We ran PET-OMAD-S (machine-learned potential) on NaBrF2 in No. 194 (pressure: 12 GPa) (remark: without LO-TO splitting) and found that its highest optical phonon frequency at Γ is 594 cm-1.

When TaVSi2P2 in P4mm is calculated with PBEsol (remark: without LO-TO splitting), the highest optical phonon frequency at Γ is 511 cm-1.

When Tl2ICl in Amm2 (+1% biaxial strain in the (001) plane, other dimensions held) is calculated with LDA (remark: without LO-TO splitting), the highest optical phonon frequency at Γ is 118 cm-1.

When wurtzite zinc oxide in No. 186 (-2% (10-10) biaxial strain) is calculated with PBEsol (remark: without LO-TO splitting), the highest optical phonon frequency at Γ is 537 cm-1. Measurements on unstrained ZnO (P63mc) find a highest zone-centre phonon of 551.7 cm⁻¹ (single crystal, 10 K, inelastic neutron scattering).

When Rb2HgF5 in P4/mmm (on the lattice of Cs2HgF5) is calculated with PET-MAD-S 1.6 (machine-learned potential) (remark: without LO-TO splitting), the highest optical phonon frequency at Γ is 442 cm-1.

We ran SevenNet-0 (machine-learned potential) on TaTi3C2N2 in P4/mmm (remark: without LO-TO splitting) and found that its highest optical phonon frequency at Γ is 562 cm-1.

When Nb2RuCu in No. 225 is calculated with LDA (remark: without LO-TO splitting), the highest optical phonon frequency at Γ is 170 cm-1.

We ran PBEsol on Li2MgHfSe4 in No. 10 (remark: without LO-TO splitting) and found that its highest optical phonon frequency at Γ is 303 cm-1.

When LaAgSb in P-6m2 is calculated with PET-MAD-S 1.6 (machine-learned potential) (remark: without LO-TO splitting), the highest optical phonon frequency at Γ is 174 cm-1.

When V4Ni in No. 12 (+1.5% (001) biaxial strain) is calculated with PBEsol (remark: without LO-TO splitting), the highest optical phonon frequency at Γ is 293 cm-1.

We ran r2SCAN on NaTaAs2 in No. 122 (remark: without LO-TO splitting) and found that its highest optical phonon frequency at Γ is 282 cm-1.

When α-carbon monoxide is calculated with r²SCAN+D3(BJ) (remark: without LO-TO splitting), the highest optical phonon frequency at Γ is 2192 cm-1. In experiments on it, the highest zone-centre phonon is 2139 cm⁻¹ (Raman scattering).

When β1-Cu3Al in Fm-3m (+1.5% uniaxial strain along [111], other dimensions held) is calculated with PET-OMat-S (machine-learned potential) (remark: without LO-TO splitting), the highest optical phonon frequency at Γ is 283 cm-1.

We ran SevenNet-0 (machine-learned potential) on NaCuHgSnSe4 in No. 82 (remark: without LO-TO splitting) and found that its highest optical phonon frequency at Γ is 196 cm-1.

We ran r2SCAN on BeZnTe2 in Pmn21 (-2.4% uniaxial strain along [001]) (remark: without LO-TO splitting) and found that its highest optical phonon frequency at Γ is 481 cm-1.

When zinc tantalate (ZnTa2O6) in No. 44 is calculated with GAM (remark: without LO-TO splitting), the highest optical phonon frequency at Γ is 880 cm-1.